When CaHfNi2C2 (space group P-4m2) ((001) biaxial strain, ε = -1%) is calculated with AM05, the average DOS within approximately ±0.2 eV of the Fermi level is 0.457 states/eV per atom, the strain energy is 3.672 meV atom⁻¹ and the avg. in-plane stress (+ = tension) is -4.146 GPa.
When Na3CaYSe4 (space group P-43m) is calculated with PET-OMat-S (machine-learned potential), the V/N is 31 Å³/atom.
We ran Tersoff (force field) on ST12 germanium and found that its V/N is 22 Å³/atom. When it is measured, the volume is 20.45 Å³/atom (diffraction).
We ran SevenNet-l3i5 (machine-learned potential) on B2 TaRu and found that its V/N is 16 Å³/atom. Measurements on it find a volume of 16.19 Å³/atom (diffraction).
When ordered Sn0.5Ge0.5Se0.5Te0.5 (space group Pmm2) ((001) biaxial strain, ε = +0.75%) is calculated with LDA, the strain energy is 1.025 meV atom⁻¹ and the avg. in-plane stress (+ = tension) is 0.806 GPa.
We ran r²SCAN on TaSbO5 (space group I4mm) and found that its theoretical bandgap is 2.5 eV.
We ran PBEsol on orthorhombic zinc monoantimonide (space group Pbca) (-2% [100] uniaxial strain) and found that its V/N is 24 Å³/atom. In the lab, unstrained ZnSb (Pbca) shows a volume of 24.41 Å³/atom (diffraction).
When beta-MgPd3 is calculated with PBE (remark: doubtful), the wavenumber of the lowest-lying optical phonon at the Brillouin zone centre (negative if imaginary) is 128.8 cm⁻¹.
When ordered Ge0.25Si0.75O2 (space group Pmmm) is calculated with GW (G0W0@PBEsol), the theoretical bandgap is 6.7 eV.
When L12 Ag3In is calculated with revTPSS, the V/N is 18 Å³/atom. In experiments on it, the volume is 17.79 Å³/atom (diffraction).
When Ga2AlAs3 (space group P3m1) is calculated with LDA (remark: doubtful), the average high-frequency dielectric constant is 12.72.
When TiNbCN (space group P4/mmm) is calculated with PBE, the formation energy is -1.1 eV atom⁻¹.
When MgCuO2 (space group P-6m2) is calculated with LDA, the average DOS within approximately ±0.2 eV of the Fermi level is 0.460 states/eV per atom and the average Fermi velocity is 2.900 10⁵ m/s.
When ordered Ge2.5Si0.5N4 (space group R-3m) ((0001) biaxial strain, ε = +2%) is calculated with PBEsol, the εzz (z normal to the (0001) plane) is -0.564 %.
We ran rVV10 on ordered W0.75Mo0.25Se2 (space group Imm2) ([001] axis strained by +3%, remaining dimensions unchanged) and found that its electron effective mass is 0.69 mₑ.
We ran MACE-MPA-0 (machine-learned potential) on HfZr2NbO8 (space group R-3m) and found that its bulk modulus B is 252 GPa.
We ran PBEsol on LiMg14SbO16 (space group P4/mmm) and found that its theoretical minimum direct band gap is 1.471 eV.
We ran PBE on MgSn3Zn2O6 (space group P3m1) and found that its formation energy is -1.3 eV atom⁻¹.
When wurtzite CdSe (space group P63mc) is calculated with PBE, the bulk modulus B is 45 GPa. In the lab, it shows a bulk modulus of 53 GPa.
We ran PET-OMAD-S+D3(BJ) (machine-learned potential) on ordered Sc0.5In0.5N (space group R-3m) and found that its V/N is 12 Å³/atom.
When CsLiCrO4 (cesium lithium chromate) (space group F-43m) is calculated with SevenNet-l3i5 (machine-learned potential) (remark: without LO-TO splitting), the top zone-centre optical mode is 893 cm⁻¹.
We ran PBEsol on In2Si2O7 (indium disilicate) (space group C2/m) (at 6 GPa) and found that its lattice parameter a is 6.574 Å, its b lattice parameter is 8.513 Å, its length of lattice vector c is 4.678 Å, its density is 5.162 g cm⁻³, its avg. NN distance rNN is 1.711 Å and its shortest Si–neighbor distance in the first coordination shell is 1.612 Å. Measurements on In2Si2O7 (C2/m) find a = 6.626, b = 8.604, c = 4.707 Å (single crystal, 300 K, single-crystal X-ray diffraction, on the paper's own axes). Measurements on In2Si2O7 (C2/m) at ambient pressure find a density of 5112 kg/m³.
When YHg (space group Pm-3m) is calculated with WC (remark: doubtful: the average over energy may be far from the value at the Fermi level itself, and can even change the other way), the average DOS within approximately ±0.2 eV of the Fermi level is 1.134 states/eV per atom.
When a two-dimensional structure of HfSnS2Se2 is calculated with PBEsol, the average DOS within approximately ±0.2 eV of the Fermi level is 0.177 states/eV per atom.
We ran MACE-MPA-0 (machine-learned potential) on YNbO4 (yttrium niobate) (space group I-4m2) and found that its wavenumber of the lowest-lying optical phonon at the Brillouin zone centre (negative if imaginary) is -166.3 cm⁻¹.
We ran LDA on ordered Si0.5Ge0.25Sn0.25 (space group P-4m2) ((001) biaxial strain, ε = -2%) (remark: doubtful: the gap is so narrow that the bands may be crossed or inverted) and found that its theoretical bandgap is 0.1 eV.
When InGa3B4O12 (space group R32) is calculated with HSE06@PBE, the theoretical minimum direct band gap is 4.320 eV.
We ran r2SCAN+rVV10 on Y2Sc2GaN5 (space group R3m) and found that its theoretical bandgap is 0.7 eV.
When ordered Sn0.5Si0.5O2 (space group F-43m) is calculated with SevenNet-0+D3(BJ) (machine-learned potential), the formation energy is -2.0 eV atom⁻¹.
We ran r²SCAN on RuNiGe2 (space group Pmn21) (-3% biaxial strain in the (010) plane, other dimensions held) and found that its avg. NN distance rNN is 2.362 Å, its shortest Ni–neighbor distance in the first coordination shell is 2.369 Å and its distance from Ni to its farthest first-shell neighbor is 2.519 Å.
We ran MACE-MPA-0 (machine-learned potential) on CoFe3B4 (space group Pm) (remark: without LO-TO splitting) and found that its top zone-centre optical mode is 715 cm⁻¹.
When TaO2F (tantalum dioxyfluoride) (space group P4_2/mmc) ((100) plane strained biaxially by -2.4%, remaining dimensions unchanged) is calculated with LDA, the strain energy is 36.12 meV atom⁻¹ and the avg. in-plane stress (+ = tension) is -17.77 GPa.